First-principles data

DFT (r2SCAN) run on Ti4InCu12Li3Te16 [I-43m, No. 217] finished: volume = 25.9 Å³/atom
DFT-PBEsol run on ScZr6TaN8 [Fm-3m] finished: volume = 11.5 Å³/atom
r2SCAN+U run on Ba4Cu3O9C [Imm2, No. 44] finished: volume = 14.7 Å³/atom
r2SCAN+rVV10 run on AgBa4I3 [P2/c, No. 13] finished: volume = 42.2 Å³/atom
DFT (r2SCAN) run on Ti3RbN4 [P2_1/m, No. 11] finished: volume = 16.1 Å³/atom
HSEsol run on InZn7Mg6Te7Se7 [R3, No. 146] finished: volume = 27.4 Å³/atom
r2SCAN+rVV10 run on RbTaNb2O8 [Cmcm] finished: volume = 15.4 Å³/atom
r2SCAN+rVV10 run on GaZnY3CaSe8 [Pmn2_1, No. 31] finished: volume = 27.5 Å³/atom
r2SCAN+rVV10 run on InNb2C MAX phase finished: volume = 15.7 Å³/atom
DFT (r2SCAN) run on Nb15MnLaBa7O48 [P1, No. 1] finished: volume = 13.9 Å³/atom
DFT (r2SCAN) run on L12 AgCu3 [Pm-3m, No. 221] finished: volume = 12.9 Å³/atom
DFT (r2SCAN) run on Sn4Ba9O17 [I-4, No. 82] finished: volume = 16.8 Å³/atom
r2SCAN+U run on Mn15O16 [P4/mmm] finished: volume = 11.1 Å³/atom
r2SCAN+U run on pyrochlore TiPbO3 finished: volume = 13.5 Å³/atom; vs experiment: TiPbO3 (P4mm): volume = 12.66 Å³/atom (90 K, diffraction)
DFT (r2SCAN) run on TaCoSi [Pnma] finished: volume = 13.0 Å³/atom
r2SCAN+rVV10 run on KBa2La2B3O9Te [C222_1, No. 20] finished: volume = 16.6 Å³/atom
DFT (r2SCAN) run on SrLaFeMoO6 [P21/c] finished: volume = 12.4 Å³/atom
DFT (r2SCAN) run on Ta2W2As [P4mm] finished: volume = 16.9 Å³/atom
hybrid DFT (HSE06) run on Ti3O3N2 [Amm2, No. 38] finished: volume = 11.2 Å³/atom
DFT (r2SCAN) run on GaHf2C [P6_3/mmc, No. 194] finished: volume = 16.2 Å³/atom
DFT (r2SCAN) run on In6Pt6Ni4Zr10Sb3Te [P1, No. 1] finished: volume = 20.7 Å³/atom
DFT (r2SCAN) run on IrSc3 [Cmcm, No. 63] finished: volume = 21.3 Å³/atom
DFT (r2SCAN) run on PtBa2 [Pnma, No. 62] finished: volume = 44.7 Å³/atom
r2SCAN+rVV10 run on Nb2Se9 [P-1, No. 2] finished: volume = 26.0 Å³/atom